LDA run on NiAs-type MgTe (P6₃/mmc, hexagonal), (112̄0) biaxial strain, ε = +3% finished: V/N = 26.6 Å³ per atom [measured: unstrained MgTe (P63mc): volume 32.42 Å³/atom (diffraction)]
PBEsol run on HgNi (Pm-3m), -2.25% biaxial strain in the (001) plane, other dimensions held finished: density of states N(E) averaged over approximately EF ± 0.2 eV = 0.575 states/eV per atom, Fermi velocity averaged over the Fermi surface = 5.740 10⁵ m/s, strain energy = 15.18 meV per atom, mean biaxial stress (tension positive) = -7.912 GPa